DFT results

compound; space group; system; theory; remark; result; observed
orthorhombic K2PtSeS; No. 47; -; DFT-LDA; -; calculated smallest direct gap 1.581 eV; -
Zn4InFeO7; P63/mmc; -; PBE+U; -; volume 12.5 Å³ per atom; -
Mg2TiSiO6; R3; -; DFT (PBEsol); -; calculated smallest direct gap 3.504 eV; -
rhombohedral Y2ScAlN4; No. 160; -; MACE-MPA-0 (machine-learned potential); without LO-TO splitting; highest zone-center phonon frequency 619 cm⁻¹; -
tetragonal NbP; No. 109; -0.8% uniaxial strain along [110]; PET-OMAD-S (machine-learned potential); -; volume 15.5 Å³ per atom; -
tetragonal BaCaZr2O6; No. 123; -; SevenNet-0 (machine-learned potential); -; formation energy -3.18 eV per atom; -
rhombohedral Ga2Al3Sb2As3; No. 160; -; PET-MAD-S 1.6 (machine-learned potential); without LO-TO splitting; highest zone-center phonon frequency 374 cm⁻¹; -
orthorhombic Al4PAs3; No. 25; +0.75% biaxial strain in the (001) plane; DFT (PBEsol); -; "hole mass (harmonic mean over directions) 0.255 m_e; energy relative to the unstrained cell 0.847 meV/atom; mean in-plane stress, positive in tension 0.817 GPa"; -
wurtzite BP; No. 186; -; GFN1-xTB (tight binding); -; volume 12.0 Å³ per atom; BP (F-43m): volume 11.77 Å³/atom (diffraction)
tetragonal Ho4Gd8Fe2Hg3; No. 139; -; PBE+U; -; formation energy -0.17 eV per atom; -
trigonal SnNbMoSe6; No. 156; -; rev-vdW-DF2; -; volume 22.6 Å³ per atom; -
trigonal Sr3MgNb2O9; No. 164; -; SevenNet-l3i5 (machine-learned potential); -; bulk modulus 133 GPa; -
monoclinic Ta4Co7Ag; No. 12; -; revPBE; -; volume 13.6 Å³ per atom; -
hexagonal CoZn; No. 187; +2.25% biaxial strain in the (0001) plane; DFT (PBEsol); doubtful; "lattice constant c 4.042 Å; shortest distance from Co to its first shell of neighbours 2.523 Å; strain normal to the (0001) plane -1.430 %"; -
tetragonal Pb3HfZr2O9; No. 123; on the lattice of Ba3HfZr2O9; HSE06@PBE; -; calculated smallest direct gap 3.494 eV; -
rhombohedral LaFeS3; No. 160; at 4.5 GPa; DFT (PBE); -; "lattice constant a 6.388 Å; lattice constant c 7.775 Å; density 5.275 g/cm³; mean distance to the nearest neighbour 2.361 Å"; -
orthorhombic ZnGeN2; No. 33; on the lattice of ZnSiN2; DFT (PBE); -; "mean distance to the nearest neighbour 1.861 Å; mean distance from the Ge site to its 4 nearest neighbours 1.829 Å"; -
cubic CeVO3; No. 221; -; DFT (PBEsol); -; volume 11.1 Å³ per atom; volume 11.86 Å³/atom (diffraction)
CdHgTe2; P3m1; -2% uniaxial strain along [11-20]; DFT (PBEsol); without LO-TO splitting; highest zone-center phonon frequency 146 cm⁻¹; -
WReS4; -; ultrathin sheet, +2% uniaxial strain along a shortest lattice vector; r2SCAN meta-GGA; -; "density of states within about 0.2 eV of the Fermi level 0.443 states/eV per atom; energy relative to the unstrained cell 0.559 meV/atom; uniaxial stress, positive in tension 0.994 N/m"; -
orthorhombic VW2Si6; No. 69; -; SevenNet-l3i5 (machine-learned potential); -; formation energy -0.38 eV per atom; -
orthorhombic BaCrSTe; No. 25; -; WC; -; volume 27.8 Å³ per atom; -
Sr2SnS4; Ama2; -1.2% biaxial strain in the (010) plane; HSE06@PBE; -; calculated band gap 3.61 eV; -
TiSiO4; P2; +2.25% uniaxial strain along [010], other dimensions held; DFT (PBEsol); -; "energy relative to the unstrained cell 1.004 meV/atom; uniaxial stress, positive in tension 1.081 GPa"; -